First-principles data

| formula | space group | case | theory | remark | theoretical electronic band gap [eV] | observed |
|---|---|---|---|---|---|---|
| rhombohedral strontium gold phosphide Sr2AuP | R3m | - | evGW0@r2SCAN | - | 1.12 | - |
| RhPS | P213 | - | HSE03 | - | 2.10 | - |
| monoclinic tin platinum sulfide Sn2PtS6 | C2/m | 2D slab, 2-layer | HSE06@PBE | - | 2.29 | - |
| hexagonal Ca3Pt2In3 intermetallic | P-62m | - | HSE06 hybrid DFT | - | 0.00 | - |
| cubic ZrRuCo4 intermetallic | F-43m | - | r2SCAN meta-GGA | - | 0.00 | - |
| monoclinic CoPdMnNi intermetallic | C2/m | - | HSE06 hybrid DFT | - | 0.00 | - |
| trigonal RuRh3Co2 intermetallic | P3m1 | (11-20) surface, 6.6 Å slab | HISS | - | 0.00 | - |
| HfZr3Nb | - | (010) film, about 14 Å thick (on the ordered crystal's own axes) | HSE06 hybrid DFT | - | 0.00 | - |
| monoclinic titanium sulfide TiS2 | C2/m | - | rVV10 | - | 0.00 | TiS2 (1T, P-3m1): band gap = 0.17 eV |
| ZrPtAl | P-62m | - | r2SCAN meta-GGA | - | 0.00 | - |
| rhombohedral ordered In0.5Ga0.5F3 | R-3 | (11-20) surface, 12.9 Å slab | HISS | - | 6.73 | - |
| Sr4SeSI4 | C2/m | - | HSE06+D3(BJ) | - | 3.79 | - |
| trigonal Nb3W2Mo4 intermetallic | P-3m1 | (10-10) surface, 11.7 Å slab | HSE06 hybrid DFT | - | 0.00 | - |
| orthorhombic La5IrGa2 intermetallic | Pbam | (100) surface, 15.8 Å slab | HSE12s | - | 0.00 | - |
| AgCuSn | F-43m | (110) surface, 4.3 Å film | DFT (PBEsol) | - | 0.00 | - |
| cubic chromium manganese silicide CrMn2Si | Fm-3m | (110) surface, 7.8 Å slab | DFT (PBEsol) | doubtful | 0.00 | - |
| orthorhombic barium chromium oxide BaCrO4 | Cmcm | (100) surface, 7.7 Å slab | r2SCAN meta-GGA | - | 2.94 | bulk BaCrO4 (Pnma): band gap = 2.63 eV |
| orthorhombic yttrium palladium selenide Y7Pd2Se2 | Imm2 | - | HSE06 hybrid DFT | - | 0.00 | - |
| tetragonal aluminum antimonide AlSb | P42/mnm | (100) surface, 15.0 Å slab | DFT (PBEsol) | - | 0.36 | bulk AlSb (sphalerite, F-43m): band gap = 1.6 eV (298 K) |
| orthorhombic Cu2GeSe2Te | Imm2 | (100) surface, 6.1 Å slab | HSE06 hybrid DFT | - | 0.00 | - |
| Ir2In3 | - | (0001) film, about 11 Å thick, with Ga for the outermost In | HSE06 hybrid DFT | - | 0.00 | - |
| trigonal Ni2InGa2 intermetallic | P-3m1 | (0001) surface, 9.7 Å slab | DFT-LDA | - | 0.00 | - |
| Au2Ag8Zn intermetallic | - | (001) thin film, with a thickness of about 12 Å, orientation given in the ordered crystal's own axes | HSEsol | - | 0.00 | - |
| orthorhombic strontium sulfide SrS3 | Aea2 | (100) surface, 13.5 Å slab | HISS | - | 2.69 | - |
| monoclinic Na2CN2 | C2/m | - | HSE06 hybrid DFT | - | 4.23 | - |
| BaMoSbO6 | P312 | (11-20) surface, 5.4 Å film | r2SCAN meta-GGA | doubtful: the cell's symmetry or starting geometry may have kept it from a lower structure | 0.00 | - |
| tetragonal MgAg2GeO4 | I-4 | (100) surface, 12.5 Å slab | HSE12s | - | 1.97 | - |
| rhombohedral LuScB2O6 | R-3 | - | SCAN+rVV10 | - | 5.09 | - |
| tetragonal ordered In0.5Ga0.5Bi | I-42d | (110) surface, 6.9 Å slab | r2SCAN meta-GGA | - | 0.18 | - |
| monoclinic scandium niobium oxide ScNbO4 | C2/m | - | r2SCAN meta-GGA | - | 3.75 | ScNbO4 (monoclinic wolframite-type, P2/c): band gap = 4.8 eV (powder, UV-vis diffuse reflectance) |
| Ag3Hg2In3Te4Se4 | P2 | - | DFT-LDA | - | 0.00 | - |
| LaNbO4 | I41/a | - | HSE06 hybrid DFT | - | 5.88 | LaNbO4 (monoclinic fergusonite, C2/c): band gap = 4.35 eV (powder, UV-vis diffuse reflectance) |